First-principles data

evGW@r2SCAN run on tetragonal ScAl5N6 (space group P-4m2), under biaxial strain of +1.6% in the (110) plane, other dimensions fixed finished: calculated band gap = 4.53 eV
rMS-RPBEl run on PtAg2Cu4 (space group I4/mmm) finished: DOS near EF (about ±0.2 eV) = 0.345 states/eV per atom
HSE06 run on cubic Co3PtN (space group Pm-3m) (remark: without LO-TO splitting) finished: highest-frequency Γ mode without LO–TO splitting = 618 cm^-1
PET-OMAD-S+D3(BJ) (machine-learned potential) run on tetragonal Be2SSe (space group P-4m2), (100) biaxial strain, ε = +1% finished: V/N = 15.3 Å^3/atom
PBEsol run on orthorhombic Ti2HfN3 (space group Immm), same cell size and shape as Ti2NbN3 finished: electrical resistivity at 300 K = 15.3 μΩ-cm
PBEsol run on orthorhombic NH4At (space group Imm2), (001) biaxial strain, ε = -2% finished: strain energy = 0.926 meV per atom, avg. in-plane stress (+ = tension) = -0.462 GPa
PET-OMAD-S (machine-learned potential) run on trigonal MgPb2SSe2 (space group P-3m1) finished: minimum optical phonon frequency ω_min at the Γ point (imaginary modes negative) = 46.49 cm^-1
PBEsol run on trigonal BaSn2S3 (space group P-3m1) finished: calculated minimum vertical band gap = 0.472 eV
PET-OMAD-S (machine-learned potential) run on hexagonal HfRuC (space group P-62m) finished: bulk modulus = 269 GPa
r2SCAN+D3(BJ)-ATM run on BaSnO3 (space group Pnma) finished: ⟨ε∞⟩ = 3.432, static refractive index n(0) averaged over directions = 1.853 [expt.: BaSnO3 (cubic perovskite, Pm-3m): electronic permittivity = 4.3 (single crystal, 300 K, spectroscopic ellipsometry), refractive index = 2.09 (single crystal, at 600 nm)]
r2SCAN run on CoRu2Cu (space group P4/mmm) finished: lattice constant a = 2.613 Å, unit-cell parameter c = 7.305 Å, theoretical density = 10.80 g/cc, average nearest-neighbor distance ⟨dNN⟩ = 2.563 Å, mean nearest-neighbour (NN) distance of ruthenium for a coordination number of 12 = 2.604 Å
PBEsol run on tetragonal YHfZn4 (space group P4/mmm) (remark: without LO-TO splitting) finished: highest-frequency Γ mode without LO–TO splitting = 190 cm^-1